Simulation summary

At the DFT-r2SCAN level, V2FeCo3 (space group C2) (+1.5% biaxial strain in the (001) plane) (remark: doubtful) shows a net moment of 0.86 μB per atom.
According to mTASK, CoAu4Cu3 (space group P3m1, No. 156) has a density of states within about 0.2 eV of the Fermi level of 0.369 states/eV per atom, a spin polarisation near the Fermi level of -31.54 % and a largest spin moment on one atom of 2.158 μB.
At the PET-OMat-S (machine-learned potential) level, PdNi2 (space group C2/m, No. 12) shows a bulk modulus of 185 GPa.
According to r²SCAN0, CsGeO6Cl (space group P312) (-1.6% uniaxial strain along [11-20]) has a computed smallest direct gap of 5.518 eV.
According to DFT-HSE06, Cs2MgSnSe4 (space group I-42m, No. 121) (at the lattice parameters of Cs2MgSnTe4) has a computed smallest direct gap of 2.571 eV.
At the PET-OMat-S (machine-learned potential) level, TaCo5 (space group C2/m, No. 12) shows a lowest optical phonon at the zone centre (negative if imaginary) of 124.4 cm⁻¹.
At the DFT-PBEsol level, Hg6S4SeTe (space group Cm, No. 8) shows a volume of 27.3 Å³ per atom.
At the DFT-r2SCAN level, Hf2Zr6ON (space group Fm-3m, No. 225) (under uniaxial strain of +1% in the [110] direction, other dimensions fixed) shows a density of states within about 0.2 eV of the Fermi level of 0.781 states/eV per atom, an energy relative to the unstrained cell of 1.381 meV/atom and a uniaxial stress, positive in tension of 2.406 GPa.
According to OFR2, MnPdTe (space group R3m) has a computed band gap of 0.00 eV.
At the HSE06+D3(BJ) level, C20H28F2O4 (space group P2_1/c, No. 14) shows an energy of formation of -0.33 eV per atom.
According to DFT-PBEsol, Mn2IrCo2PdGa2 (space group Pmmm) has a density of states within about 0.4 eV of the Fermi level of 0.490 states/eV per atom, a spin polarisation near the Fermi level of 37.39 %, a largest spin moment on one atom of 3.270 μB and an energy relative to the P-4m2 order of 41.48 meV/atom.
At the MACE-MPA-0 (machine-learned potential) level, AgCuIn2S4 (space group P1, No. 1) shows a volume of 23.5 Å³ per atom.
According to DFT-HSE06, Y6IrO12 (space group R-3, No. 148) (uniaxially strained by +1.5% along [0001]) has a computed band gap of 2.03 eV.
According to DFT-r2SCAN, Y3Pd2Zn4 (space group C2/m) has a density of states within about 0.2 eV of the Fermi level of 0.642 states/eV per atom.
At the DFT-r2SCAN level, Pt5SnP (space group P4/mmm, No. 123) shows a density of states within about 0.2 eV of the Fermi level of 0.342 states/eV per atom.
At the PBEsol+DMFT level, Mg2RuH6 (space group Fm-3m) (at 6 GPa) shows a largest lasting moment of a d shell in the paramagnet of 0.024 μB and a largest instantaneous moment of a d shell of 1.192 μB.
At the DFT-PBEsol level, TiRu3 (space group Imm2, No. 44) (at the lattice parameters of CrRu3) shows a density of states within about 0.2 eV of the Fermi level of 0.893 states/eV per atom and a mean Fermi velocity of 4.012 10⁵ m/s.
According to SevenNet-0 (machine-learned potential), Pb2HfNbO6 (space group P4/mmm, No. 123) has an energy of formation of -2.26 eV per atom.
According to DFT-r2SCAN, PtNi3Si2 (space group P-6m2, No. 187) has a volume of 11.9 Å³ per atom.
According to DFT-PBEsol, Pb2SnCdTe4 (space group C2/m) has a volume of 31.2 Å³ per atom.
According to TASK, ordered Zr0.5Ti0.5O2 (space group P-42_1m, No. 113) (uniaxially strained by +1% along [001]) has a hole mass (harmonic mean over directions) of 2.503 m_e.
According to MACE-MPA-0 (machine-learned potential), Ni2AuAl4 (space group R-3m, No. 166) has a volume of 16.0 Å³ per atom.
According to PET-MAD-S 1.6 (machine-learned potential), CdGaAlSe3Te (space group P1, No. 1) has a volume of 27.8 Å³ per atom.
At the DFT (LDA) level, Ti2ZrCo3 (space group P4/mmm, No. 123) shows an elastic constant C33 of 330.5 GPa, an elastic constant C44 of 52.55 GPa, a Poisson's ratio (Hill average) of 0.364, a longitudinal speed of sound in a polycrystal of 5.983 km/s, a transverse speed of sound in a polycrystal of 2.766 km/s and an elastic Debye temperature of 393.7 K.
According to DFT-PBEsol, Ca3GeO (space group Imma) (+2% uniaxial strain along [100]) has a volume of 20.7 Å³ per atom. In experiments on unstrained Ca3GeO (Pm-3m), the volume is 21.14 Å³/atom (diffraction).
According to DFT-r2SCAN, ZrCoGe (space group P63/mmc) has a volume of 15.5 Å³ per atom.
According to DFT-HSE06, Zr2N2Te (space group Immm) has a volume of 19.4 Å³ per atom.
According to PBEsol+DMFT, CoFe (space group C2/m, No. 12) has a largest lasting moment of a d shell in the paramagnet of 0.733 μB, a largest instantaneous moment of a d shell of 1.969 μB and a mass enhancement of the quasiparticles of 1.800.
According to PBEsol+DMFT, CaMg2NiSe4 (space group Fmmm, No. 69) has a largest lasting moment of a d shell in the paramagnet of 0.508 μB, a largest instantaneous moment of a d shell of 1.154 μB and a mass enhancement of the quasiparticles of 1.911.
According to DFT-HSE06, magnesium metaborate (MgB2O4) (space group I4/m, No. 87) has a computed smallest direct gap of 6.708 eV.
According to SevenNet-0 (machine-learned potential), ZrWO4 (space group I4_1/amd, No. 141) has a shear modulus (Hill average) of 69.58 GPa, a Young's modulus (Hill average) of 186.2 GPa, a Poisson's ratio (Hill average) of 0.338, a longitudinal speed of sound in a polycrystal of 5.818 km/s, a transverse speed of sound in a polycrystal of 2.877 km/s and an elastic Debye temperature of 430.2 K.
At the DFT-PBEsol level, ordered Ta0.5Nb1.5CoSi2 (space group Cm, No. 8) shows a density of states within about 0.2 eV of the Fermi level of 0.620 states/eV per atom.